First-principles data

* TaReS2Se2 (space group R3m): PBE+D3(BJ) DOS within ~0.2 eV of E_F 0.674 states/eV per atom
* MgWO₄ (space group #141): HSE06@PBE computed direct band gap 6.278 eV; vs lab value: MgWO4 (wolframite, P2/c): band gap = 4.06 eV (direct, optical absorption)
* Cd₅S₂SeTe₂ (space group #119): GGA-PBE elastic stiffness coefficient c13 37.54 GPa, elastic stiffness coefficient c33 52.97 GPa, elastic stiffness coefficient c44 20.70 GPa, ν_H 0.346, polycrystalline longitudinal elastic wave velocity v_l 3.497 km/s, transverse sound velocity v_t of the polycrystalline aggregate 1.696 km/s
* Ga₈P₃NAs₄ (space group #160), -0.75% biaxial strain in the (0001) plane: r2SCAN+D4 volume per atom 19.7 Å3/atom
* YScInN₃ (space group #156), +3.6% shear strain between [11-20] and [0001]: r²SCAN lowest optical phonon frequency at Γ (imaginary shown as negative) 98.10 cm⁻¹
* α-Co (space group #194): GGA-PBEsol magnetization M 1.58 μB per atom; vs lab value: saturation moment per atom = 1.71 μB
* layered hexagonal AlN (space group P63/mmc), +1.2% uniaxial strain along [0001]: GW (G0W0@PBE) computed band gap 4.64 eV; vs lab value: unstrained AlN (P63mc): band gap = 6.28 eV
* Ni₃Sn₂Bi₂ (space group #12), +3% biaxial strain in the (001) plane: r²SCAN unit-cell parameter a 12.86 Å, length of lattice vector b 4.227 Å, unit-cell parameter c 5.370 Å, crystal density 9.906 g/cc, mean distance to the closest neighbouring atom 2.685 Å, minimum first-shell coordination distance d_min of Sn 2.673 Å